DFT results

AlSc2(10-10) surface (P6_3/mmc), 16.8 Å film; DFT (PBEsol); work function 3.7 eV
ordered Ge0.5Si0.5O2(001) surface (P2/c), 4.7 Å film; DFT (PBE); surface energy per unit area 0.6 J/m²
YTlBr4 (Cmmm), (010) surface, 5.2 Å film; HSE06@PBE; calculated Eg 4.4 eV
AlNbTiC(11-20) surface (P-6m2), 6.1 Å film; DFT (PBE); density of electronic states g(E) within roughly 0.2 eV on either side of the Fermi level 0.652 states/eV per atom
Sb2Te3(010) surface (Immm), 12.5 Å film; DFT (PBEsol); surface energy per unit area 0.2 J/m²
TiRu2Al (P4/mmm), (110) surface, 10.7 Å film; DFT (r2SCAN); work function 4.6 eV
Ti3AgS3 (P63/mmc), (0001) surface, 8.9 Å film; DFT (LDA); mean NN distance 2.341 Å; slab thickness d between the centres of the outermost atoms 8.575 Å; minimum atomic pair distance r_min 2.254 Å
Na2CaOF2 (P4/mmm), neutral Ca vacancy, 24-atom cell; DFT (PBE) (remark: doubtful: the moment doesn't fit the electron count, so bands are partly filled on this k-mesh); net spin magnetisation per cell 1.333 μB; largest on-site spin moment 0.535 μB
Al12NbTa2Ti (Pmmm); AM05 (remark: doubtful: the average over energy may be far from the value at the Fermi level itself, and can even change the other way); density of electronic states g(E) within roughly 0.4 eV on either side of the Fermi level 0.249 states/eV per atom
PtSnSe4 (C2/m), two-dimensional crystal, 2 layers; PBE+D3(BJ); cleaving energy 0.4 J/m²
LuScGeSiO7 (P1); DFT (PBEsol) (remark: doubtful); hole eff. mass (directional harmonic avg.) 2.739 m0
ZrHf2CN2 (P-3m1), neutral antisite Zr on the Hf sublattice, 24-atom cell; DFT (r2SCAN); average outward relaxation of the first-neighbor shell around the defect 0.025 Å; largest atomic shift in the host crystal 0.034 Å
ZnTiTe4 (P2/m); PET-OMAD-S (machine-learned potential); volume 27 Å^3/atom
alpha-GeSe (Pnma), two-dimensional crystal, 2 layers; rev-vdW-DF2; electron affinity χ 3.7 eV [expt.: GeSe (Pnma): electron affinity 4.27 eV (ionisation energy less the band gap)]
Al2In3P2As3 (Cm); DFT (PBEsol); compression modulus 67 GPa
1T-HfSe2 (P-3m1), Cl-on-Se substitution, 1 in 18; DFT (LDA) (remark: doubtful: it includes the strain energy of another functional's geometry); substitution energy E_sub -0.9 eV
GeBiSbTe4, Au-on-Ge substitution in a sheet, 1 in 4; DFT (PBEsol) (remark: doubtful); work function 5.2 eV
SnTiS3Se (P3m1), Sb-on-Sn substitution, 1 in 4; r2SCAN0 (remark: doubtful); net spin magnetisation per cell 0.500 μB; largest on-site spin moment 0.106 μB
Au(001) surface, 8.3 Å film; DFT (PBE); density of electronic states g(E) within roughly 0.2 eV on either side of the Fermi level 0.286 states/eV per atom
MoSe2, two-dimensional crystal; HSEsol; ionisation energy 5.8 eV
Ge2PbC3 (P3m1), neutral Ge vacancy defect (site 1 of 2), 24-atom cell; TPSS; density of electronic states g(E) within roughly 0.4 eV on either side of the Fermi level 0.155 states/eV per atom
perovskite ZrBaS3(100) surface (Pnma), 14.2 Å film; DFT (PBEsol); mean NN distance 2.581 Å; slab thickness d between the centres of the outermost atoms 13.29 Å; minimum atomic pair distance r_min 2.342 Å
ordered GaTe0.125Se0.875 (P3m1), neutral Ga vacancy defect (site 2 of 8), 48-atom cell; PBE+D3(BJ); average outward relaxation of the first-neighbor shell around the defect -0.589 Å; largest atomic shift in the host crystal 1.169 Å
NiPdSi2(100) surface (P2_1), 9.0 Å film; DFT (PBEsol); density of electronic states g(E) within roughly 0.2 eV on either side of the Fermi level 0.370 states/eV per atom
SnMgN2 (P3m1); DFT (PBEsol); cell parameter a 3.420 Å; c 5.545 Å; mass per unit volume 5.055 g/cc; mean NN distance 2.046 Å; avg. NN distance (Sn) 1.994 Å
GeSi5N8 (I-4), S substituting for N (next to 1 Ge and 2 Si), 1 in 16; DFT (PBEsol); cell parameter a 6.564 Å; c 6.723 Å; avg. dopant–NN distance (3 neighbors) 2.198 Å; relative variation of the volume per atom 4.698 %
AuPb3Ag3Sb (Pmm2); DFT (PBEsol); volume 24 Å^3/atom
CdNaP (P6_3mc), neutral P self-interstitial, 24-atom cell; DFT (PBEsol) (remark: doubtful: the moment doesn't fit the electron count, so bands are partly filled on this k-mesh); net spin magnetisation per cell 0.687 μB; largest on-site spin moment 0.075 μB
coesite (SiO2) (C2/c), Sb-on-Si substitution (site 2 of 2), 1 in 8; HSE06@PBE; calculated maximum gap around the Fermi energy 3.640 eV; calculated HOMO-LUMO gap 1.631 eV; net spin magnetisation per cell 1 μB; largest on-site spin moment 0.221 μB [expt.: undoped SiO2 (quartz, P3121): band gap 9.0 eV (approximate)]
Sb2S3 (R-3m), two-dimensional crystal, 3 layers; r2SCAN+D4; electron affinity χ 5.1 eV
TaSSe (P3m1), I-on-Se substitution (site 4 of 4), 1 in 12; PBE+D3(BJ) (remark: doubtful); density of electronic states g(E) within roughly 0.4 eV on either side of the Fermi level 0.612 states/eV per atom
MoAl(010) surface (Cmmm), 8.7 Å film; DFT (PBE); work function 4.3 eV